Computed values

| formula | space group | functional | volume [Å³/atom] | measured |
|---|---|---|---|---|
| ThAu2 | P6/mmm | r2SCAN | 22.7 | volume = 22.06 Å³/atom (diffraction) |